Formula & Symmetry & System & Functional & Result & experiment \\
\hline
half-Heusler TiNiSn & F-43m & - & PBEsol & bulk modulus B0 138 GPa & bulk modulus = 124.9 GPa \\
AlB2N2P & I-4m2, No. 119 & under biaxial strain of +1.2% in the (001) plane & PBEsol & electron band mass 0.34 mₑ & - \\
ZnNaP & F-43m, No. 216 & - & LDA & computed smallest direct gap 0.503 eV & - \\
cesium platinum iodide (Cs2PtI6) & Fm-3m, No. 225 & - & r²SCAN & Poisson's ratio from the Hill-averaged bulk and shear moduli 0.264; polycrystalline longitudinal elastic wave velocity vl 1.856 km/s; polycrystalline transverse sound velocity 1.051 km/s; ΘD (elastic) 99.30 K & - \\
ordered Mg2Sn0.75Si0.25 & Pm-3m, No. 221 & - & PBE & polycrystalline transverse sound velocity 2.957 km/s; ΘD (elastic) 333.9 K & - \\
rhombohedral aluminum fluoride & - & - & BLYP & cell volume per atom 12.2 Å³ per atom & volume = 10.92 Å³/atom (diffraction) \\
rock-salt scandium arsenide & - & under biaxial strain of -1% in the (001) plane & PET-OMAD-S (machine-learned potential) & cell volume per atom 19.5 Å³ per atom & unstrained ScAs (Fm-3m): volume = 20.39 Å³/atom (diffraction) \\
ε-ZrH2 & I4/mmm & at 16 GPa & PBEsol & phonon-limited basal-plane resistivity at 300 K 8.842 micro-ohm cm; phonon-limited electrical resistivity ρc at 300 K 8.589 micro-ohm cm; electron-phonon coupling strength λ 0.160; 300 K electron mean free path 23.14 nm & - \\